DFT-r2SCAN run on Ba3SrTa2O9 (space group P-3m1) finished: theoretical band gap = 4.1 eV
vdW-DF-cx run on Al2PCl (space group P-6m2) finished: density of states within about 0.2 eV of the Fermi level = 0.285 states/eV per atom
TPSS run on GeSi9C2 (space group Cm) (remark: doubtful: it includes the strain energy of another functional's geometry) finished: energy of formation = 0.2 eV per atom
SevenNet-l3i5 (machine-learned potential) run on BiAsS4 (space group I4_1/a) (remark: without LO-TO splitting) finished: top optical phonon = 336 cm⁻¹
DFT-r2SCAN run on Yb2SO (space group P4/mmm), +2% biaxial strain in the (001) plane, other dimensions held finished: energy relative to the unstrained cell = 9.683 meV/atom, mean in-plane stress, positive in tension = 4.138 GPa
DFT-PBEsol run on Fe5Co4Ni (space group R-3m), +2.25% (0001) biaxial strain, out-of-plane dimension fixed (remark: doubtful: the average over energy may be far from the value at the Fermi level itself, and can even change the other way) finished: density of states within about 0.2 eV of the Fermi level = 1.024 states/eV per atom, spin polarisation near the Fermi level = -70.18 %
HSE06@PBE run on GaAlN2 (space group P3m1) finished: theoretical band gap = 4.1 eV
optB88-vdW run on LaPd3Se4 (space group Pm-3n) (remark: doubtful: it includes the strain energy of another functional's geometry) finished: energy of formation = -0.8 eV per atom
PET-OMat-S (machine-learned potential) run on Ni3Au3Sn2 (space group R-3m), -0.75% biaxial strain in the (11-20) plane finished: energy relative to the unstrained cell = 0.552 meV/atom, mean in-plane stress, positive in tension = -0.723 GPa
DFT-r2SCAN run on HfZrO4 (space group P-4m2), applied [001]–[110] shear of +1.2% finished: theoretical band gap = 4.8 eV
DFT-PBEsol run on Ni3Al4 (space group C2/m), under biaxial strain of +2.4% in the (100) plane finished: theoretical band gap = 0.0 eV
MACE-MPA-0 (machine-learned potential) run on Sc2TiO5 (space group Cmc2_1) finished: energy of formation = -3.5 eV per atom
PET-OMAD-S+D3(BJ) (machine-learned potential) run on TaNb3P4 (space group Cc), Cc configuration, 50% heteroatomic pairs finished: bulk modulus = 199 GPa
vdW-DF run on Pb2ZrTiO6 (space group Pmm2) finished: volume = 15 Å³ per atom
AM05 run on chalcopyrite AgInTe2 (remark: doubtful: the gap is so narrow that the bands may be crossed or inverted) finished: theoretical smallest direct gap = 0.017 eV [observed: smallest direct gap = 1.12 eV (300 K, absorption)]
revPBE run on Mo5Cr2 (space group Fmmm), -1% biaxial strain in the (001) plane finished: density of states within about 0.2 eV of the Fermi level = 0.725 states/eV per atom
PBE+D3(BJ) run on α-SnO (space group P4/nmm), +1.6% biaxial strain in the (001) plane finished: mean in-plane stress, positive in tension = 2.482 GPa
DFT-PBEsol run on Y2InN3 (space group Immm) finished: mean electron mass = 0.37 electron masses
DFT-PBE run on WHfO4 (space group Cmmm) finished: density of states within about 0.2 eV of the Fermi level = 0.749 states/eV per atom
DFT-PBEsol run on cinnabar CdTe, same cell size and shape as HgTe finished: mean distance to the nearest neighbour = 2.801 Å, mean distance from the Cd site to its 4 nearest neighbours = 2.833 Å
PET-OMat-S+D3(BJ) (machine-learned potential) run on GaBNP (space group P-6m2), under biaxial strain of -1% in the (0001) plane finished: energy relative to the unstrained cell = 5.637 meV/atom, mean in-plane stress, positive in tension = -5.887 GPa
PBE+D3 run on Cu2PbSnTe4 (space group I-4) finished: energy of formation = -0.1 eV per atom
GLLB-SC run on MoO3, sheet, -0.75% biaxial strain in its plane finished: theoretical smallest direct gap = 3.921 eV
PBE+D3(BJ) run on tetragonal GeS2 (space group I-42d), under biaxial strain of -0.5% in the (110) plane finished: volume = 23 Å³ per atom [observed: unstrained GeS2 (I-42d): volume = 22.88 Å³/atom (diffraction)]
DFT-r2SCAN run on Sr2HfZrO6 (space group Pmm2), at 9 GPa (remark: doubtful) finished: hole mass (harmonic mean over directions) = 1.203 m_e
PBE+D3(BJ) run on BiTaS4 (space group P2/m) finished: energy of formation = -0.7 eV per atom
DFT-PBEsol run on InGaZnO4 (space group R3m), -1.5% uniaxial deformation along [11-20] finished: volume = 12 Å³ per atom
PBE+U run on Cs4Co3NiF12 (space group I4/mmm) finished: energy of formation = -2.6 eV per atom
DFT-PBE run on CdZnSn2O6 (space group R3) finished: hole mass (harmonic mean over directions) = 2.541 m_e
LDA (VWN) run on Li2Si (space group R-3m) finished: theoretical band gap = 0.0 eV
DFT-PBEsol run on AgAuSSe (space group R3m) finished: density of states within about 0.2 eV of the Fermi level = 0.823 states/eV per atom, mean Fermi velocity = 4.617 10⁵ m/s
DFT-r2SCAN run on half-Heusler TiCoAs finished: volume = 14 Å³ per atom